Within DFT (PBEsol), Ni substituting for Cu (site 2 of 2) in Cu3Sn [I4/mmm] (1 in 24) is found to have a substitution energy of -0.49 eV.

Within DFT (PBEsol), ZrFeSb [No. 186] is found to have a bulk modulus of 138 GPa.

Pb substituting for Ag in Pt2AuAg3 [P-3m1] (1 in 18) was studied in DFT (r2SCAN), where its density of states within about 0.4 eV of the Fermi level equals 0.390 states/eV per atom.

lutetium pyrosilicate [No. 96] was studied in SevenNet-0 (machine-learned potential), where its volume equals 11.8 Å³/atom. As measured, it has a volume of 11.70 Å³/atom (293 K, diffraction).

A (11-20) slab of vanadium aluminum carbide [No. 160] (thickness t = 8.6 Å) was studied in DFT (PBEsol), where its work function equals 3.77 eV.

A Br_Se center in ScAuSnS2Se [No. 63] (1 in every 6 substituted) was studied in hybrid DFT (HSE06) (remark: doubtful), where its substitution energy equals 0.54 eV.

YAgS2 [No. 113] was studied in BEEF-vdW, where its volume equals 22.4 Å³/atom.

Mg2HfTi3O10 [Cm] was studied in SevenNet-0 (machine-learned potential), where its bulk modulus equals 152 GPa.

Within BLYP, LaRuGe3 [No. 107] is found to have a density of states within about 0.2 eV of the Fermi level of 0.409 states/eV per atom.

Within hybrid DFT (HSE06), a Cu_Pd center in PdCo3SiGe3 [No. 8] (1 in every 4 substituted) is found to have a substitution energy of 1.05 eV.

Within DFT (r2SCAN), N substituting for O (site 4 of 5) in Y4HfZrO10 [P-1] (1 in 20) is found to have a net spin moment of the cell of 1 μB and a largest spin moment on one atom of 0.715 μB.

A (1 0 0) slab of Mg2Cd3Se2Te3 [No. 44] (thickness t = 4.5 Å) was studied in hybrid DFT (HSE06), where its ionization potential equals 6.08 eV.

Within DFT (PBEsol), Pd substituting for Ge in Y5Ge3 [P63/mcm] (1 in 12) is found to have a density of states within about 0.4 eV of the Fermi level of 0.724 states/eV per atom.

A film with its surfaces parallel to the (100) planes of NiAl2 (≈13-Å-thick layer, film plane {111} in the underlying cubic frame, outermost Al exchanged for Si) was studied in DFT (r2SCAN) (remark: doubtful), where its density of states within about 0.2 eV of the Fermi level equals 0.384 states/eV per atom.

A neutral Vac_Al center in InGaAl2N4 [No. 121] (32-atom supercell) was studied in DFT (r2SCAN), where its mean outward shift of the defect site's first shell of neighbours equals 0.397 Å and its largest shift of a host atom equals 0.398 Å.

Within DFT (r2SCAN), a Nb_Zr center in HfZr2TiSi8 [No. 38] (1 in every 8 substituted) is found to have a lattice constant a of 7.267 Å, a lattice constant b of 3.632 Å, a lattice constant c of 14.42 Å, a mean distance from the doped site to its 10 nearest neighbours of 2.770 Å and a change in volume per atom of -0.831 %.

A (1 0 0) slab of UAsTe [No. 129] (thickness t = 8.1 Å) was studied in DFT (r2SCAN), where its work function equals 4.58 eV.

CaCo6As4 [P-6m2] was studied in rVV10, where its density of states within about 0.4 eV of the Fermi level equals 0.710 states/eV per atom.

A neutral Vac_Y center in a sheet of YHSe2 (32-atom supercell) was studied in DFT (LDA), where its net spin moment of the cell equals 1 μB and its largest spin moment on one atom equals 0.134 μB.

The (100) surface of La4Ag3Sn [I4/mmm] (5.4 Å film) was studied in DFT (PBEsol), where its work function equals 2.86 eV.

RhPt2Zn3 [No. 123] was studied in vdW-DF3-opt2, where its density of states within about 0.2 eV of the Fermi level equals 0.226 states/eV per atom.

Within DFT (r2SCAN), a Li_Cu center (next to 2 Cu and 10 Pd) in Pd5Cu3 [No. 65] (1 in every 12 substituted) is found to have a density of states within about 0.4 eV of the Fermi level of 0.813 states/eV per atom.

A Cu_Mg center in MgCd2HgTe4 [No. 6] (1 in every 4 substituted) was studied in DFT (r2SCAN), where its lattice constant a equals 7.943 Å, its lattice constant b equals 4.598 Å, its lattice constant c equals 7.953 Å, its mean distance from the doped site to its 4 nearest neighbours equals 2.597 Å and its change in volume per atom equals -1.950 %.

Nb2Co2GaSb [No. 122] was studied in HLE16 (remark: doubtful: the gap is so narrow that the bands may be inverted), where its hole mass (harmonic mean over directions) equals 0.301 m_e.